Measurements on CuAlS2 (I-42d) find a volume of 18.57 Å³/atom (diffraction). When CuAlS2 (copper aluminum disulfide) (P4_2/m) is calculated with PET-OMat-S (machine-learned potential), the mean atomic volume is 24.7 Å³ per atom.
We ran evGW@r2SCAN on sodium vanadium bromide (NaVBr6) (F-43m) and found that its strong-absorption edge at α = 10 × 10⁴ cm⁻¹ is 3.063 eV, its power reflection coefficient at 589 nm is 18.80 %, its n(589 nm) is 2.531, its optical constant k at λ = 589 nm is 0.000, its n(193 nm) is 1.167 and its optical constant k at λ = 193 nm is 0.454.
We ran GGA-PBEsol on InAl5NAs5 (Pmm2) and found that its mean atomic volume is 21.2 Å³ per atom.
We ran SevenNet-0 (machine-learned potential) on Al4Bi2SeS (I-4m2) and found that its mean atomic volume is 22.7 Å³ per atom.
We ran HSE on SrCaMgPAs (Cmc2_1) ((100)-plane biaxial strain: +3.6%, cell clamped out of plane) and found that its computed minimum direct energy gap is 1.913 eV, its energy difference ΔE with respect to the unstrained lattice is 19.86 meV/atom and its ⟨σ∥⟩ (tension positive) is 3.256 GPa.
In experiments on unstrained LaAlO3 (Pm-3m), the volume is 11.11 Å³/atom (diffraction). We ran LDA on cubic perovskite LAO (-2% biaxial strain parallel to (001)) and found that its mean atomic volume is 10.2 Å³ per atom.
When ordered InTe0.5Se0.5 (P-3m1) is calculated with r2SCAN+D3(BJ), the length of lattice vector a is 4.174 Å, the unit-cell edge length c is 17.37 Å, the volumetric mass density is 5.529 g/cm3 and the average nearest-neighbor distance ⟨dNN⟩ is 2.741 Å.
We ran PBEsol+U+SOC on La3Mg4Sc (P4/mmm) and found that its density of states N(E) averaged over approximately EF ± 0.2 eV is 1.034 states/eV per atom.
We ran SevenNet-l3i5 (machine-learned potential) on Ta2Ni7 intermetallic (C2/m) and found that its mean atomic volume is 12.0 Å³ per atom.
When C3H3BrN2O3 (P2_1/m) (+0.5% biaxial strain parallel to (001)) is calculated with HSE06+D3, the mean atomic volume is 12.4 Å³ per atom.
We ran r2SCAN+D3(BJ) on HfGeSeTe3 (Cmc2_1) and found that its mean atomic volume is 28.8 Å³ per atom.
We ran GGA-PBEsol on hafnium zirconium titanium silicide (HfZrTi2Si8) (Pm) (-1.6% biaxial strain parallel to (100)) and found that its mean atomic volume is 14.8 Å³ per atom.
When calcium aluminum phosphide (CaAl2P2) (R-3m) is calculated with HSE, the computed electronic band gap is 0.81 eV.
We ran HSE on scandium cobalt aluminum germanide (Sc2CoAl4Ge2) (I4/mmm) (-2.4% biaxial strain parallel to (100)) and found that its computed electronic band gap is 0.00 eV.
We ran PET-OMAD-S (machine-learned potential) on LaYSbAs (R3m) and found that its GH is 31.50 GPa, its Young's modulus (Voigt–Reuss–Hill average) is 80.84 GPa, its second-order elastic constant C11 is 99.25 GPa, its second-order elastic constant C12 is 38.13 GPa, its second-order elastic constant C13 is 48.08 GPa and its second-order elastic constant C33 is 92.77 GPa.
We ran r²SCAN on RhNi4 intermetallic (I4/mmm) (-2% biaxial strain parallel to (001)) and found that its mean atomic volume is 11.1 Å³ per atom.
When Co3Cu4 intermetallic (R3m) is calculated with PET-OMat-S (machine-learned potential), the second-order elastic constant C44 is 53.26 GPa, the isotropic Poisson ratio (VRH) is 0.321, the longitudinal acoustic velocity (polycrystalline average) is 5.278 km s⁻¹, the speed of sound (shear waves, polycrystal) is 2.709 km s⁻¹ and the elastic Debye temperature θD is 401.6 K.
When Nd3FeSn (Pm-3m) is calculated with GGA-PBEsol (remark: doubtful), the mean atomic volume is 24.9 Å³ per atom.
When UAsSe (P4/nmm) is measured, the ordered moment is 1.5 μB (ZrSiS type, for U). We ran TASK on UAsSe (P4/nmm) and found that its density of states N(E) averaged over approximately EF ± 0.2 eV is 0.846 states/eV per atom, its spin polarization near the Fermi level is 85.12 % and its maximum local spin moment is 2.481 Bohr magnetons.
When CuSnBi (R-3m) (at 1.5 GPa) is calculated with r²SCAN, the length of lattice vector a is 4.418 Å, the unit-cell edge length c is 25.43 Å, the volumetric mass density is 9.066 g/cm3, the average nearest-neighbor distance ⟨dNN⟩ is 2.733 Å, the distance from tin to the closest atom in its first coordination shell is 2.680 Å and the first-shell Sn bond distance (max.) is 2.800 Å.
We ran r²SCAN on Ba3Ga2O6 (I4/mmm) and found that its length of lattice vector a is 3.966 Å, its unit-cell edge length c is 21.65 Å, its volumetric mass density is 6.315 g/cm3, its average nearest-neighbor distance ⟨dNN⟩ is 2.162 Å, its distance from barium to the closest atom in its first coordination shell is 2.724 Å and its first-shell Ba bond distance (max.) is 2.854 Å.
We ran PET-OMAD-S (machine-learned potential) on ordered Ni3Si0.5Ge0.5 (P4/mmm) (ordering with P4/mmm symmetry, 33% of pairs unlike) and found that its mean atomic volume is 10.6 Å³ per atom.
When Cu2Ga2SSe3 (P1) is calculated with PET-OMat-S+D3(BJ) (machine-learned potential) (remark: without LO-TO splitting), the highest phonon wavenumber at q = 0 (without LO–TO splitting) is 329 cm⁻¹.
We ran LDA (VWN) on Pb5SnS5Te (P3m1) and found that its computed electronic band gap is 0.00 eV.